{"formula": "SrY2O4", "sg": "Cmcm", "xc": "r2SCAN+rVV10", "remark": "doubtful", "orientationally averaged effective hole mass (harmonic average) [m_e]": 1.474}
{"formula": "ZnSnSSe", "sg": "P2/m", "xc": "hybrid DFT (HSE06)", "E_f [eV/atom]": -0.43}
{"formula": "CdZnSn2As4", "sg": "I-4", "xc": "DFT (PBEsol)", "E_f [eV/atom]": -0.11}
{"formula": "In2GaAlAs3P", "sg": "Cm", "case": "-2% biaxial strain in the (001) plane", "xc": "DFT (PBEsol)", "strain energy [meV per atom]": 7.151, "mean in-plane stress σ∥ (positive = tensile) [GPa]": -2.367}
{"formula": "CBrN", "sg": "Pmmn", "case": "at 2 GPa", "xc": "HSE06+D3", "calculated E_gap [eV]": 6.15}
{"formula": "Ge13C", "sg": "I-4m2", "case": "-1% biaxial strain in the (001) plane", "xc": "PET-OMAD-S (machine-learned potential)", "wavenumber of the lowest-lying optical phonon at the Brillouin zone centre (negative if imaginary) [cm^-1]": 45.80}
{"formula": "PtAuAgIn", "sg": "P4_2/mmc", "xc": "DFT (r2SCAN)", "phonon resistivity ρph perpendicular to c at T = 300 K [micro-ohm cm]": 9.900, "c-axis ρe-ph at 300 K [micro-ohm cm]": 8.841, "λep": 0.373, "electron mean free path (EMFP) at 300 K [nm]": 10.72}
{"formula": "Ag9Li", "sg": "P4/mmm", "xc": "MACE-MPA-0 (machine-learned potential)", "wavenumber of the lowest-lying optical phonon at the Brillouin zone centre (negative if imaginary) [cm^-1]": 33.04}
{"formula": "Ba2Al", "sg": "I4/mmm", "xc": "DFT (r2SCAN)", "E_f [eV/atom]": -0.12}
{"formula": "ZrTi3Ag2Cu2", "sg": "I4mm", "xc": "EAM (force field)", "remark": "doubtful: it relaxed to a cell whose proportions differ from the given one's by over 8%", "bulk modulus B [GPa]": 102}
{"formula": "A15 V3Pd", "sg": "Pm-3n", "xc": "DFT (r2SCAN)", "atomic volume [Å³/atom]": 13.7, "lab value": "volume = 14.07 Å³/atom (diffraction)"}
{"formula": "AgLa2C3O9F", "sg": "P-6m2", "xc": "DFT (r2SCAN)", "calculated smallest direct gap [eV]": 3.559}
{"formula": "HfWPt4", "sg": "Pmmm", "xc": "DFT (PBEsol)", "Debye temperature from elastic constants [K]": 316.9}
{"formula": "NaCl-type MgSe", "case": "+2.4% uniaxial strain along [001], other dimensions held", "xc": "WC", "calculated E_gap [eV]": 1.64, "lab value": "unstrained MgSe (zinc blende, F-43m): band gap = 4.05 eV (300 K)"}
{"formula": "Pb2GeSn", "sg": "P3m1", "case": "-1.6% biaxial strain in the (0001) plane", "xc": "HSE03", "calculated E_gap [eV]": 0.00}
{"formula": "ScSnSbTe4", "sg": "R3m", "case": "+2% uniaxial strain along [0001], other dimensions held", "xc": "rVV10", "calculated E_gap [eV]": 0.47}
{"formula": "PdAu2Zn", "sg": "I-4m2", "xc": "HSEsol", "atomic volume [Å³/atom]": 15.5}
{"formula": "B2CSe", "sg": "I-42d", "xc": "DFT (PBEsol)", "electron effective mass m* [m_e]": 0.32}
{"formula": "Rb2KZrOF5", "sg": "I4mm", "xc": "DFT (PBEsol)", "remark": "without LO-TO splitting", "highest Γ-point phonon frequency [cm^-1]": 754}
{"formula": "CGeSi8", "sg": "R3m", "xc": "hybrid DFT (HSE06)", "calculated E_gap [eV]": 0.00}
{"formula": "SnSi6C", "sg": "P3m1", "xc": "r2SCAN+SOC", "E_f [eV/atom]": 0.42}
{"formula": "LaZrBi", "sg": "P4/nmm", "xc": "hybrid DFT (HSE06)", "atomic volume [Å³/atom]": 29.2}
{"formula": "Ba2FeAuN", "sg": "P4/mmm", "xc": "hybrid DFT (HSE06)", "c13 [GPa]": 20.25, "c33 [GPa]": 165.9, "c44 [GPa]": 22.47, "largest local magnetic moment (spin contribution) [μ_B]": 2.847, "Voigt-Reuss-Hill Poisson ratio ν_VRH": 0.276, "longitudinal wave speed cL in a polycrystal [km/s]": 3.503}
{"formula": "ZrSe", "sg": "P4/nmm", "xc": "DFT (r2SCAN)", "atomic volume [Å³/atom]": 20.9}